## LaCsTe2 [R3m, no. 160], +1.2% uniaxial strain along [11-20]
DSH results
calculated smallest direct gap: 3.354 eV

## ZrTl2Br5I [I4mm, no. 107]
GW (G0W0@PBE) results
calculated smallest direct gap: 4.082 eV

## MgCa2O3 [P-3m1, no. 164]
AK13 results
calculated smallest direct gap: 5.835 eV

## TiGe2O6 [P-31m, no. 162], on the lattice of ZrGe2O6
PBEsol results
calculated smallest direct gap: 2.161 eV

## Pt2ZrS2Se4 [C2/m, no. 12], on the lattice of ZrSn2S2Se4
HSE06 results
calculated smallest direct gap: 1.589 eV

## ordered PbSe0.5Te0.5 [Pmmn, no. 59]
TASK results
calculated smallest direct gap: 1.040 eV
experimental value: PbSe0.5Te0.5 (alloy, Fm-3m): band gap 0.3 eV (300 K, optical gap)

## NaGeO6I [P312, no. 149], -3% biaxial strain in the (0001) plane, other dimensions held
HSE06 results
calculated smallest direct gap: 5.479 eV
energy relative to the unstrained cell: 26.55 meV/atom
mean in-plane stress, positive in tension: -11.88 GPa

## InBrI2 [Cm, no. 8]
RS-DDH results
calculated smallest direct gap: 3.696 eV

## SrCu2O2 [I41/amd], -1% uniaxial strain along [001]
HSE06 results
calculated smallest direct gap: 3.224 eV
experimental value: SrCu2O2 (I41/amd): band gap 3.2 eV (p-type)

## In2GaAl2N5 [R3m], +2% uniaxial strain along [1-100], other dimensions held
r2SCAN results
calculated smallest direct gap: 1.129 eV

## cadmium indium sulfide [I-42m, no. 121]
HSE06 results
calculated smallest direct gap: 2.404 eV
experimental value: CdIn2S4 (spinel, Fd-3m): smallest direct gap 2.62 eV (300 K, allowed transition, optical)

## RhSbS [P213, no. 198]
HSE06 results
calculated smallest direct gap: 1.836 eV

## ordered AlP0.2Sb0.8 [I-4, no. 82], +2.4% biaxial strain in the (001) plane
HSE06 results
calculated smallest direct gap: 2.109 eV

## alpha-germanium telluride [R3m, no. 160], +1% uniaxial strain along [11-20]
WC results
calculated smallest direct gap: 0.523 eV

## Pb3MgSe2Te2 [R3m], +2% biaxial strain in the (10-10) plane
r2SCAN results
calculated smallest direct gap: 1.137 eV

## LiCl2 [P-1]
mTASK results
calculated smallest direct gap: 3.925 eV